Calculated properties

* AlCu (space group P2/m): LDA average DOS within approximately ±0.2 eV of the Fermi level 0.329 states/eV per atom
* Al: LAK (remark: doubtful) average DOS within approximately ±0.4 eV of the Fermi level 0.372 states/eV per atom
* rock-salt BaS: GGA-PBE calculated smallest valence-to-conduction band gap at the same k-point 2.253 eV; vs expt.: smallest direct gap 3.94 eV (NaCl type, single crystal, 2 K, direct gap at X point)
* body-centered cubic Li: PET-OMAD-S (machine-learned potential) Hill shear modulus 3.24 GPa, polycrystalline Young's modulus (Hill) 9.00 GPa, C11 13.54 GPa, C12 13.12 GPa, C44 9.83 GPa, maximum zone-centre vibrational frequency of the computational cell 320.3 cm-1; vs expt.: shear modulus 4 GPa (298 K, Hill average of elastic constants measured by nanoindentation), Young's modulus 11.7 GPa (bcc), C11 13.5 GPa (bcc, 298 K), C12 11.4 GPa (300 K), C44 8.8 GPa (bcc, 298 K)
* B32 AlLi, at 20 gigapascals: PET-MAD-S 1.6 (machine-learned potential) average volume per atom 12.0 Å³ per atom
* zinc-blende MgSe (space group F-43m): SCAN ΔE relative to the B1 phase -12.33 meV/atom
* TaMo2 (space group P-3m1): AM05 E_f -0.11 eV per atom
* NiAs-type ILa: r²SCAN bulk elastic modulus 44 GPa
* KSbSn (space group P63mc): GGA-PBEsol (remark: doubtful) lowest optical-branch frequency at the BZ center (negative for an imaginary mode) 29.63 cm-1
* rock-salt ScSe: SCAN average volume per atom 20.3 Å³ per atom; vs expt.: volume 20.09 Å³/atom (diffraction)
* AlAs, -2% isotropic strain within the (111) plane: GGA-PBE calculated bandgap energy 1.27 eV; vs expt.: unstrained AlAs (F-43m): band gap 2.16 eV (approximate)
* Cu2O3Si (space group Cmc21): GGA-PBEsol mh* (harmonic average over directions) 1.759 mₑ, Hill shear modulus 18.53 GPa, polycrystalline Young's modulus (Hill) 50.86 GPa, Poisson's ratio (Hill) 0.372, longitudinal sound velocity vl (polycrystalline) 4.369 km s⁻¹